Computed values

C54-TiSi2, +2% biaxial strain parallel to (010); r2SCAN meta-GGA; resistivity ρ at 300 K: 13 uOhm cm; vs experiment: TiSi2 (Fddd): resistivity 18 μΩ cm (bulk material, depends strongly on preparation)
trigonal Ga2AlN2P in P3m1, No. 156, (11-20) biaxial strain, ε∥ = +2%, ε⊥ = 0; GGA-PBEsol (remark: doubtful); resistivity ρ at 300 K: 37 uOhm cm
orthorhombic LaMg in Imma, No. 74; r2SCAN meta-GGA; resistivity ρ at 300 K: 63 uOhm cm
orthorhombic TiWB in Cmcm, No. 63; r2SCAN meta-GGA; resistivity ρ at 300 K: 13 uOhm cm
HfGe in P63/mmc; GGA-PBEsol; resistivity ρ at 300 K: 17 uOhm cm; vs experiment: HfGe (Pnma): resistivity 160 μΩ cm (polycrystal, 293 K, four-probe)
tetragonal MgZrNi2 in P4/mmm, No. 123; GGA-PBEsol; resistivity ρ at 300 K: 17 uOhm cm
orthorhombic ordered Hf0.75Ti0.25C in Pmmm, No. 47; r2SCAN meta-GGA; resistivity ρ at 300 K: 17 uOhm cm
tetragonal Ti2TaPd in P4/mmm, No. 123; r2SCAN meta-GGA; resistivity ρ at 300 K: 22 uOhm cm
hexagonal V4GaSiN2 in P-6m2, No. 187; r2SCAN meta-GGA (remark: doubtful); resistivity ρ at 300 K: 73 uOhm cm
tetragonal ordered Ba0.5Sr0.5GaSn in P4mm, No. 99; r2SCAN meta-GGA; resistivity ρ at 300 K: 60 uOhm cm
orthorhombic NiCu3 in Pmmm, No. 47; r2SCAN meta-GGA; resistivity ρ at 300 K: 3 uOhm cm; vs experiment: Cu0.75Ni0.25 (alloy, Fm-3m): resistivity 30.6 μΩ cm (polycrystal, 293 K, annealed, nominal composition)
hexagonal Sc3ZnC in P63/m, No. 176, cell parameters taken from Sc3ZnO; GGA-PBEsol; resistivity ρ at 300 K: 90 uOhm cm
trigonal Ga4N3As in P3m1, No. 156, +3% biaxial strain parallel to (10-10); GGA-PBEsol; resistivity ρ at 300 K: 57 uOhm cm
orthorhombic NbZrTa2Si2 in Fmm2, No. 42; r2SCAN meta-GGA; resistivity ρ at 300 K: 34 uOhm cm
tetragonal YTaSb in P4/nmm, No. 129, cell parameters taken from YHfSb; GGA-PBEsol; resistivity ρ at 300 K: 33 uOhm cm
hexagonal Ta3ZrN4 in P-6m2, No. 187, cell parameters taken from Ta3NbN4; r2SCAN meta-GGA; resistivity ρ at 300 K: 25 uOhm cm